First-principles data

Nb2Ru3IrCo2 (Pmm2, No. 25), at p = 10 GPa / BEEF-vdW / volume: 13.6 Å³ per atom
Ti2V2C3 (R3m) / DFT (PBEsol) / volume: 10.4 Å³ per atom
Ba2PbZr3O9 (C2, No. 5) / PET-OMat-S+D3(BJ) (machine-learned potential) / volume: 14.9 Å³ per atom
Pd2AuTl (Fm-3m) / PET-MAD-S 1.6 (machine-learned potential) / volume: 17.4 Å³ per atom
Ti3TaTl2C2 (P3m1, No. 156), at p = 1.5 GPa / r2SCAN meta-GGA / volume: 15.2 Å³ per atom
Hg5ZnSe5Te (P3, No. 143) / DFT (PBEsol) / volume: 28.6 Å³ per atom
chloranil (C6Cl4O2), at p = 3 GPa / vdW-DF-C09 / volume: 13.6 Å³ per atom; vs observed: C6Cl4O2 (P21/c) at ambient pressure: volume 17.01 Å³/atom (100 K, diffraction)
NaF5 (I41/amd), at 10 GPa / MACE-MPA-0 (machine-learned potential) / volume: 11.7 Å³ per atom
NaBiW2Se8 (C2/m) / PET-MAD-S 1.6 (machine-learned potential) / volume: 26.1 Å³ per atom
V3WSi2C6 (P3m1, No. 156), P3m1 configuration, 0% heteroatomic pairs / MACE-MPA-0 (machine-learned potential) / volume: 11.4 Å³ per atom
Y2CN2O2 (P6_3/mmc, No. 194) / BEEF-vdW / volume: 14.3 Å³ per atom
LaPdSb (P6_3/mmc, No. 194) / r2SCAN meta-GGA / volume: 25.6 Å³ per atom
Fe3GaN (Cmcm, No. 63) / DFT (PBEsol) / volume: 10.2 Å³ per atom
LuCu6Se8 (Fm-3m) / r2SCAN meta-GGA / volume: 26.1 Å³ per atom
InHBr2 (I4/mcm, No. 140) / SG4 (remark: doubtful: it relaxed to a cell whose proportions differ from the given one's by over 8%) / volume: 25.8 Å³ per atom
HfTiSiGe (P2_1/m, No. 11), +1.6% (001) biaxial strain / CHGNet 0.3.0 (machine-learned potential) / volume: 16.9 Å³ per atom
Ag8In2Sb (C2/m) / SevenNet-0 (machine-learned potential) / volume: 20.7 Å³ per atom
TiRuP2O8 (Amm2, No. 38) / r2SCAN meta-GGA / volume: 15.2 Å³ per atom
InGa3As3P (R3m, No. 160) / DFT (PBEsol) / volume: 23.4 Å³ per atom
Ti3Pt4 (I4/mmm, No. 139) / GAM / volume: 16.1 Å³ per atom
PtAuSb2 (P-3m1) / DFT (PBEsol) / volume: 22.0 Å³ per atom
Cd3HgZn4Se8 (R3m, No. 160), at p = 6 GPa / Stillinger-Weber (force field) / volume: 23.1 Å³ per atom
RbScTe2 (R-3m) / r2SCAN meta-GGA / volume: 34.4 Å³ per atom
Ti2NbMn3 (P4/mmm, No. 123) / PET-OMat-S (machine-learned potential) / volume: 13.7 Å³ per atom